Within GGA-PBE, HfTa2V6 [P-3m1] is found to have a formation energy of -0.06 eV/atom.
Within r²SCAN, FeMn3Th2 [C2, monoclinic] is found to have a magnetization M of 0.00 μB per atom.
K2PbNi2C4N4 [I4/mmm, tetragonal] was studied in r²SCAN, where its volume per atom equals 18.1 A^3/atom.
Within r²SCAN, Ga3FeO6 [Cm, monoclinic] is found to have a formation energy of -1.88 eV/atom.
Ti2GeO6 [C2/m, monoclinic] was studied in HSE, where its computed energy band gap equals 3.91 eV.
AlEu2SiO6 [P4/mmm, tetragonal] was studied in r²SCAN, where its energy above the convex hull of competing phases equals 29 meV per atom and its electronic DOS g(EF) equals 0.87 per eV per atom.
Within r2SCAN+U+rVV10, VNbTl2Br6 [P21/m, monoclinic] is found to have a maximum local magnetic moment of 2.47 μ_B and a volume magnetization μ0M of 0.00 T.
SiC2N4 [Pn-3m, cubic] was studied in r²SCAN, where its computed energy band gap equals 4.82 eV.
Within GGA-PBEsol, MoCsCl6 [R-3m, rhombohedral] is found to have a maximum local magnetic moment of 0.65 μ_B, a volume magnetization μ0M of 0.05 T, a magnitude of the spin polarization at the Fermi level of 100 % and a magnetic energy difference ΔE = E_other − EFM (lowest-energy other order) of 16 meV per magnetic atom.
kagome Sn2Fe3 [R-3m, rhombohedral] was studied in GGA-PBE, where its ρ_calc equals 8.28 g/cm³, its energy above the convex hull of competing phases equals 9 meV per atom, its cohesive energy of the solid equals 4.21 eV/atom and its electronic DOS g(EF) equals 0.41 per eV per atom.
Ta4Ni2C [Fd-3m] was studied in r²SCAN, where its magnetization M equals 0.00 μB per atom.
FeGaIrO6 [Cmmm] was studied in r2SCAN+U, where its formation energy equals -1.40 eV/atom.
PdCoRb2F6 [C2/m, monoclinic] was studied in r2SCAN+U, where its maximum local magnetic moment equals 2.55 μ_B, its volume magnetization μ0M equals 0.00 T and its magnetic energy difference ΔE = E_other − EFM (lowest-energy other order) equals -8 meV per magnetic atom.
RhScNaAs [F-43m, cubic] was studied in r2SCAN+rVV10, where its shear modulus G equals 47 GPa and its elastic modulus equals 123 GPa.
Within r2SCAN+rVV10, TiK2At6 [P4/mnc, tetragonal] is found to have a volume per atom of 41.5 A^3/atom.
Within PET-MAD, Sr2Ca3Lu4O11 [C2/m] (temperature: 2400) is found to have a mean αL (300–2400 K) from uMLIP molecular dynamics of 13.9 ×10⁻⁶ K⁻¹ and a difference between the highest and lowest axial thermal expansion coefficients over 300–2400 K from molecular dynamics with a universal machine-learning potential of 2.6 ×10⁻⁶ K⁻¹.
Ti3CeN5 [Cmcm, orthorhombic] was studied in GGA-PBE, where its magnetization M equals 0.00 μB per atom.
HgTlF2 [I4/mmm, tetragonal] was studied in r²SCAN, where its Debye sound velocity equals 1.20 km s⁻¹, its longitudinal sound velocity along the fastest direction equals 2.24 km s⁻¹, its slowest speed of sound in any crystal direction equals 0.96 km s⁻¹, its acoustic impedance Z (polycrystal) equals 18.2 MRayl and its minimum lattice thermal conductivity at 300 K (Cahill model) equals 0.31 W/(m K).
B2O3 [Cc] was studied in a learned potential, on a structure that the potential relaxed and DFT didn't, where its MLIP-relaxed volume (no DFT relaxation) equals 11.22 A^3/atom, its MLFF formation energy E_form of the MLFF-optimised structure without DFT re-optimisation equals -2.644 eV/atom and its MLP-predicted formation energy with respect to competing phases for a structure relaxed by the MLP only, without DFT equals 42 meV per atom. In experiments on B2O3 (P3121), the volume is 9.05 Å³/atom (diffraction). In experiments on B2O3 (hexagonal, P3121), the formation enthalpy is -1272 kJ/mol.
Co4EuSrAs4 [Cmmm, orthorhombic] was studied in r²SCAN, where its shear modulus G equals 38 GPa and its elastic modulus equals 96 GPa.
double perovskite BiLaSr2O6 was studied in GGA-PBE, where its formation energy equals -2.37 eV/atom.
BiLaOS2 [P4/nmm, tetragonal] was studied in vdW-DF-cx, where its ρ_calc equals 6.35 g/cm³ and its energy above the convex hull of competing phases equals 3 meV per atom.
Ni5CoV [Cm, monoclinic] was studied in r²SCAN (remark: the magnetic order is undecided), where its magnetization M equals 0.54 μB per atom.
Within r2SCAN+rVV10, Y6NiI10 [P-1] is found to have a ρ_calc of 5.02 g/cm³, an energy above the convex hull of competing phases of -8 meV per atom and a cohesive energy of the solid of 4.08 eV/atom.